Calculated properties

We ran r²SCAN on tetragonal MoNbPd in No. 129 ((001) biaxial strain, ε = -2%) and found that its lowest optical phonon at the zone centre (negative if imaginary) is 106.2 cm⁻¹.
When tetragonal As6Hf4PbSn in No. 121 (at the lattice parameters of Hf4PbGeAs6) is calculated with r²SCAN (remark: without LO-TO splitting), the highest zone-center phonon frequency is 248 cm-1.
When hexagonal GeNi3Pd3Si2 in No. 174 is calculated with LAK, the volume is 13 Å³/atom.
We ran r2SCAN+D3(BJ) on Sb4Se4TeS in P2/m (-1% biaxial strain in the (001) plane) (remark: without LO-TO splitting) and found that its highest zone-center phonon frequency is 213 cm-1.
We ran GGA-PBEsol on monoclinic AlGa3N3P in No. 6 (+1.6% uniaxial deformation along [100], cell otherwise fixed) (remark: without LO-TO splitting) and found that its highest zone-center phonon frequency is 606 cm-1.
When RbVCl3 in P63/mmc is calculated with HSE06 (remark: not the ground state), the lowest optical phonon at the zone centre (negative if imaginary) is 12.76 cm⁻¹.
We ran r2SCAN+SOC on orthorhombic GaNb3 in No. 59 and found that its volume is 17 Å³/atom. Experimentally, GaNb3 (Pm-3n) has a volume of 17.21 Å³/atom (diffraction).
When orthorhombic Cl3F in No. 36 is calculated with PBEsol+D3(BJ), the calculated band gap is 2.0 eV.